DFT results

MACE-MPA-0 (machine-learned potential) predicts that MnCoSi in P63/mmc, hexagonal has a volume of 11.4 Å³/atom. Experimentally, MnCoSi (Pnma) has a volume of 12.27 Å³/atom (diffraction).